Calculated properties

With r²SCAN+U fit to orders, Monte Carlo, we obtain for Fe3CrO6 (iron chromium oxide) (space group R-3, #148) (transition: Curie) a Curie temperature from exchange parameters fitted to energies of magnetic configurations of 648 K.
With r²SCAN+U fit to orders, Monte Carlo, we obtain for MnFeF5 (space group C2) (transition: Curie) a Curie temperature from exchange parameters fitted to energies of magnetic configurations of 288 K.
With r²SCAN+rVV10 fit to orders, Monte Carlo, we obtain for RbMnCrTe2 (space group I-4m2) (transition: Curie) a Curie temperature from exchange parameters fitted to energies of magnetic configurations of 421 K.
Calculations on La2CoMnO6 (lanthanum cobalt manganese oxide) (space group P21/c, #14) with r²SCAN+U fit to orders, Monte Carlo yield a Curie temperature from exchange parameters fitted to energies of magnetic configurations of 238 K. In experiments on it, the Curie temperature is 225 K (roughly).
With r²SCAN fit to orders, Monte Carlo, we obtain for NaCr5Se8 (sodium chromium selenide) (space group C2/m, #12) a Curie temperature from exchange parameters fitted to energies of magnetic configurations of 282 K.
Calculations on RbCr5Te6Se2 (space group C2/m) with r²SCAN fit to orders, Monte Carlo yield a Curie temperature from exchange parameters fitted to energies of magnetic configurations of 252 K.
Calculations on ilmenite-type NiMnO3 with r²SCAN+U fit to orders, Monte Carlo yield a Curie temperature from exchange parameters fitted to energies of magnetic configurations of 242 K. As measured, it has a Curie temperature of 164 °C (ilmenite).
Calculations on Fe3O4 (iron oxide) (space group I41/amd, #141) (transition: Curie) with r²SCAN+U fit to orders, Monte Carlo yield a Curie temperature from exchange parameters fitted to energies of magnetic configurations of 295 K. In the lab, Fe3O4 (magnetite, Fd-3m) shows a Curie temperature of 848 K (ferromagnetic Curie point).